First-principles data

Compound & Space group & Case & Method & Remark & Result & measured \\
\hline
Ba4CaGe2 & C2/c & - & GGA-PBEsol & - & magnetization M 0.00 Bohr magnetons per atom & - \\
LaCuAl$_{3}$ & P2$_{1}$/m, no. 11 & - & r²SCAN & - & D$_{calc}$ 4.79 g/cc; energy relative to competing phases 36 meV atom⁻¹; E$_{coh}$ 4.20 eV per atom; DOS at E$_{F}$ 0.27 per eV per atom & - \\
NbMn$_{2}$Co$_{4}$Sb$_{4}$ & P4/mmm, no. 123 & - & r²SCAN & - & ΔE$_{f}$ -0.02 eV per atom & - \\
YCd$_{2}$AsSe$_{2}$ & P$\bar{3}$m1, no. 164 & - & r2SCANh & - & magnetization M 0.00 Bohr magnetons per atom & - \\
Zr$_{4}$SnB$_{2}$N$_{2}$ & R3m, no. 160 & (0001) slab & r²SCAN & - & surface energy γ 1.92 J m-2 & - \\
Zn$_{16}$Si$_{16}$N$_{31}$H & P1, no. 1 & - & r2SCANh & - & ΔE$_{f}$ -0.91 eV per atom & - \\
Y$_{2}$Pd & I4/mcm, no. 140 & (101) slab & r²SCAN & - & surface energy γ 1.02 J m-2 & - \\
Li3LaSb2 & P-3m1 & (01-11) surface & r²SCAN & - & surface energy γ 0.53 J m-2 & - \\
K$_{2}$CaF$_{4}$ & I4/mmm, no. 139 & - & r²SCAN & - & mean atomic volume 18.4 A^3/atom & - \\
PdSeO3 & P21/m & - & r2SCAN+rVV10 & - & magnetization M 0.00 Bohr magnetons per atom & - \\
Mn$_{8}$Ir$_{9}$Au$_{5}$Al$_{4}$ & P4/mmm, no. 123 & - & r²SCAN & - & magnetization M 0.00 Bohr magnetons per atom & - \\
Sr$_{3}$NiCu$_{3}$ & C2/m, no. 12 & - & r²SCAN & - & mean atomic volume 24.9 A^3/atom & - \\
AgCO$_{3}$ & Cmcm, no. 63 & - & r²SCAN & - & mean atomic volume 13.6 A^3/atom & - \\
WIr & P4/mmm, no. 123 & (101) slab & r²SCAN & on (101), with the saddle 0.27 eV below the gas & dissociative adsorption barrier of gas-phase H$_{2}$O (r2SCAN) 0.00 eV & - \\
RbTlCuNbOTe3 & P21/c & - & HSE06 & - & calculated electronic band gap 1.86 eV & - \\
Be7P3ON9 & Pmc21 & - & HSE06 & - & calculated electronic band gap 6.62 eV & - \\
LaY2IrN & Cmcm & (130) surface & r²SCAN & - & work function Φ 2.87 eV & - \\
rubidium hexatitanate & C2/m, no. 12 & - & r²SCAN & - & bulk modulus B$_{0}$ 130 GPa & - \\
Be$_{2}$(BO$_{3}$)F & R$\bar{3}$c, no. 167 & - & r²SCAN & - & mean atomic volume 10.1 A^3/atom & volume = 10.16 Å³/atom (153 K, diffraction) \\
Mg$_{2}$Zr$_{3}$N$_{5}$ & I4/mmm, no. 139 & - & r²SCAN & - & D$_{calc}$ 5.67 g/cc; energy relative to competing phases 21 meV atom⁻¹; E$_{coh}$ 6.11 eV per atom; DOS at E$_{F}$ 0.13 per eV per atom & - \\
CsAsSe$_{6}$ & Pmn2$_{1}$, no. 31 & - & r2SCAN+rVV10 & - & mean atomic volume 33.5 A^3/atom & - \\
Ca$_{2}$Ga$_{2}$O$_{5}$ & Ima2, no. 46 & - & HSE06 & - & ΔE$_{f}$ -2.46 eV per atom & - \\
Hf$_{3}$Pt$_{2}$CuIn$_{2}$Sb & I$\bar{4}$m2, no. 119 & (102) slab & r²SCAN & may be polar & surface energy γ 1.74 J m-2 & - \\
CsInC$_{4}$ & P6/mmm, no. 191 & - & r²SCAN & - & D$_{calc}$ 3.80 g/cc; energy relative to competing phases 10 meV atom⁻¹; E$_{coh}$ 5.71 eV per atom; DOS at E$_{F}$ 0.35 per eV per atom & - \\
lanthanum copper oxyselenide & P4/nmm, no. 129 & - & r²SCAN & - & bulk modulus B$_{0}$ 83 GPa & - \\
half-Heusler ZrNiSn & F-43m & temperature: 300, doping: 20 & r²SCAN & - & n-type N$_{v}$*K* at 300 K and a carrier density of 10²⁰ cm⁻³ 4.6; thermoelectric power factor (PF) anisotropy ratio, best/worst axis, with electron doping optimized for the best axis (T = 300 K) 1.0; complexity factor N$_{v}$*K* at a hole doping level of 10²⁰ cm⁻³ and T = 300 K 4.9; ratio of the maximum p-type power factor along the best axis to the worst-axis power factor at the same carrier concentration and 300 K 1.0 & - \\
Cu$_{5}$CdSi$_{8}$O$_{20}$(OH)$_{4}$ & P$\bar{1}$, no. 2 & - & r2SCAN+U+rVV10 & - & mean atomic volume 10.9 A^3/atom & - \\
Ca2SnS4 & Pnma & - & r2SCAN+rVV10 & - & modulus of rigidity 19 GPa; Young's modulus (Y) 49 GPa & - \\
Ba$_{3}$Ge(PF$_{6}$)$_{8}$ & C2, no. 5 & - & HSE06+D3 & - & mean atomic volume 14.8 A^3/atom & - \\
ZrTiMo$_{2}$O$_{10}$ & P$\bar{1}$, no. 2 & - & G₀W₀@r2SCAN & - & bandgap calculated with G0W0 3.85 eV & - \\
Ca$_{8}$Sn$_{2}$Te$_{9}$ & P$\bar{3}$m1, no. 164 & - & r²SCAN & - & mean atomic volume 33.7 A^3/atom & - \\
Nb$_{5}$Se$_{4}$ & I4/m, no. 87 & - & r²SCAN & - & ΔE$_{f}$ -0.80 eV per atom & - \\